{"compound": "Mg4As2O9", "space_group": "P-3", "system": "P-3 order with 25% unlike pairs", "method": "DFT-r2SCAN", "remark": "doubtful: it includes the strain energy of another functional's geometry", "ΔHf [eV atom⁻¹]": -1.88}
{"compound": "MgZnO2", "space_group": "P3m1", "system": "-2.25% biaxial strain in the (0001) plane", "method": "DFT-PBEsol", "length of lattice vector a [Å]": 3.194, "c lattice constant [Å]": 5.253, "ρ [g/cm^3]": 4.354, "mean nearest-neighbor separation [Å]": 1.957, "shortest O–neighbor distance in the first coordination shell [Å]": 1.945, "maximum first-shell bond length around oxygen [Å]": 1.975}
{"compound": "ReO3-type tungstia", "system": "-1.5% strain along the [110] axis, no transverse cell relaxation", "method": "DFT-PBE", "remark": "without LO-TO splitting", "highest-frequency Γ mode without LO–TO splitting [1/cm]": 606}
{"compound": "monoclinic Be3ZnO3Se", "space_group": "Pm, monoclinic", "system": "under uniaxial strain of -0.75% in the [100] direction", "method": "DFT-PBEsol", "remark": "doubtful", "directional harmonic mean hole mass ⟨1/mh*⟩⁻¹ [mₑ]": 0.423}
{"compound": "tetragonal LiCr2InF8 (lithium chromium indium fluoride)", "space_group": "I422, tetragonal", "system": "(001) biaxial strain, ε = -1.2%", "method": "DFT-PBE", "volume per atom [Å3/atom]": 12.0}
{"compound": "triclinic H2ZnSO5", "space_group": "P-1, triclinic", "system": "(100) biaxial strain, ε = -1.2%", "method": "PBEsol+D3(BJ)", "calculated Eg (direct) [eV]": 4.751}
{"compound": "trigonal ordered AuGa0.5Al0.5O2", "space_group": "P-3m1, trigonal", "method": "SevenNet-l3i5 (machine-learned potential)", "volume per atom [Å3/atom]": 12.0}
{"compound": "cubic barium metatitanate", "space_group": "Pm-3m, cubic", "system": "under 4 GPa pressure", "method": "DFT-PBE", "remark": "doubtful: the differences between the cells may be largely numerical noise or rounding", "electron effective mass m* [mₑ]": 0.58, "experimental value": "BaTiO3 (P4mm) at ambient pressure: electron mass = 6.5 m_e"}
{"compound": "monoclinic ordered Ge0.75Si0.25O2", "space_group": "C2/m, monoclinic", "system": "under uniaxial strain of -1% in the [001] direction", "method": "LAK", "volume per atom [Å3/atom]": 9.0}
{"compound": "orthorhombic ditantalum pentoxide", "space_group": "Cmmm, orthorhombic", "method": "DFT-PBEsol", "volume per atom [Å3/atom]": 13.8, "experimental value": "Ta2O5 (Pmmm): volume = 12.73 Å³/atom (diffraction)"}
{"compound": "tetragonal Pb2ZrTaO6 (lead zirconium tantalum oxide)", "space_group": "P4/mmm, tetragonal", "method": "DFT-r2SCAN", "volume per atom [Å3/atom]": 13.9}
{"compound": "CdCl2-type CoCl2", "space_group": "R-3m", "system": "-0.8% uniaxial strain along [11-20]", "method": "vdW-DF-C09", "largest local spin magnetic moment μ_spin [μB]": 2.463, "strain-induced change in total energy [meV atom⁻¹]": 0.119, "uniaxial tensile stress (negative in compression) [GPa]": -0.298, "experimental value": "unstrained CoCl2 (rhombohedral, R-3m): ordered moment = 3.1 μB (for Co, neutron diffraction)"}
{"compound": "tetragonal ThRu2Ge2 (thorium ruthenium germanide)", "space_group": "I4/mmm, tetragonal", "system": "under uniaxial strain of -0.8% in the [110] direction", "method": "DFT-r2SCAN", "volume per atom [Å3/atom]": 18.2}
{"compound": "orthorhombic BaMn2Ge2O7", "space_group": "Cmcm, orthorhombic", "method": "PBE+U", "volume per atom [Å3/atom]": 16.6}
{"compound": "tetragonal Ag6InPb intermetallic", "space_group": "P4/mmm, tetragonal", "method": "DFT-PBEsol", "ρ [g/cm^3]": 10.90, "mean nearest-neighbor separation [Å]": 2.926, "length of lattice vector a [Å]": 4.190, "c lattice constant [Å]": 8.414, "avg. NN distance at the Pb site (12 neighbors) [Å]": 3.004}
{"compound": "orthorhombic Ti3Al5 intermetallic", "space_group": "Pmmm, orthorhombic", "system": "(001) biaxial strain, ε = +1.5%", "method": "MACE-MPA-0 (machine-learned potential)", "strain-induced change in total energy [meV atom⁻¹]": 4.114, "mean in-plane normal stress in the tension-positive convention [GPa]": 2.641}
{"compound": "AgCuCl2", "space_group": "P3m1", "system": "+2.4% biaxial strain in the (0001) plane", "method": "DFT-PBE", "strain component in the direction normal to (0001) [%]": -2.342}
{"compound": "orthorhombic NbMo3C2N2", "space_group": "Pmm2, orthorhombic", "method": "DFT-PBEsol", "ρ [g/cm^3]": 8.819, "mean nearest-neighbor separation [Å]": 2.170, "length of lattice vector a [Å]": 2.898, "b-axis length [Å]": 5.614, "c lattice constant [Å]": 5.009, "avg. NN distance at the Mo site (6 neighbors) [Å]": 2.176}
{"compound": "tetragonal BaPd2Bi2 intermetallic", "space_group": "P4/mmm, tetragonal", "method": "PET-OMat-S (machine-learned potential)", "remark": "without LO-TO splitting", "highest-frequency Γ mode without LO–TO splitting [1/cm]": 153}
{"compound": "monoclinic ordered In0.75Al0.25N", "space_group": "Pm, monoclinic", "system": "(001) biaxial strain, ε = -1.5%", "method": "LAK", "directional harmonic mean hole mass ⟨1/mh*⟩⁻¹ [mₑ]": 0.375}
{"compound": "trigonal ordered Sn0.125Ge0.625Si0.25", "space_group": "P3m1, trigonal", "system": "P3m1-type order, 40% pairs of dissimilar atoms", "method": "PET-MAD-S 1.6 (machine-learned potential)", "volume per atom [Å3/atom]": 23.5}
{"compound": "trigonal Pb2CaI6 (lead calcium iodide)", "space_group": "P3m1, trigonal", "system": "(0001) biaxial strain, ε = -0.75%", "method": "PET-OMat-S+D3(BJ) (machine-learned potential)", "volume per atom [Å3/atom]": 40.7}
{"compound": "boron monophosphide", "system": "2D slab", "method": "DFT-PBE", "remark": "without LO-TO splitting", "highest-frequency Γ mode without LO–TO splitting [1/cm]": 961}
{"compound": "ScMn4Al8", "space_group": "I4/mmm", "system": "+1.5% uniaxial strain along [100]", "method": "DFT-PBEsol", "volume per atom [Å3/atom]": 14.1, "experimental value": "unstrained ScMn4Al8 (I4/mmm): volume = 14.99 Å³/atom (diffraction)"}
{"compound": "HfZrSe4", "space_group": "I-4m2", "system": "+3% uniaxial strain along [001]", "method": "PET-OMat-S+D3(BJ) (machine-learned potential)", "lowest zone-center optical phonon frequency (negative if imaginary) [1/cm]": 38.94}
{"compound": "tetragonal thorium disilicide", "space_group": "I4/mmm, tetragonal", "method": "DFT-PBEsol", "mean magnitude of the group velocity on the Fermi surface [10⁵ m/s]": 5.774, "relative energy vs. the I41/amd polymorph [meV atom⁻¹]": 309.6}
{"compound": "hexagonal manganese monoselenide", "space_group": "P63/mmc, hexagonal", "system": "(11-20) biaxial strain, ε = +1.2%", "method": "DFT-PBEsol", "remark": "not the ground state", "magnetic moment per atom [μB/atom]": 1.99}
{"compound": "monoclinic IrPt2TiSi4 (iridium platinum titanium silicide)", "space_group": "Pm, monoclinic", "method": "MACE-MPA-0 (machine-learned potential)", "remark": "without LO-TO splitting", "highest-frequency Γ mode without LO–TO splitting [1/cm]": 355}
{"compound": "rhombohedral lead metastannate", "space_group": "R32, rhombohedral", "method": "DFT-PBE", "low-frequency dielectric constant": 24.5, "experimental value": "PbSnO3 (phase not stated): static permittivity = 12 (ceramic, 293 K, at 1 MHz)"}
{"compound": "trigonal Te", "space_group": "P3121", "system": "-0.75% uniaxial strain along [11-20]", "method": "DFT (LDA)", "strain-induced change in total energy [meV atom⁻¹]": 0.194, "uniaxial tensile stress (negative in compression) [GPa]": -0.269}
{"compound": "trigonal ordered GaSe0.75S0.25", "space_group": "P3m1, trigonal", "method": "SevenNet-0+D3(BJ) (machine-learned potential)", "volume per atom [Å3/atom]": 24.0}
{"compound": "hexagonal Li8VO5F", "space_group": "P63, hexagonal", "method": "DFT-r2SCAN", "largest local spin magnetic moment μ_spin [μB]": 1.790}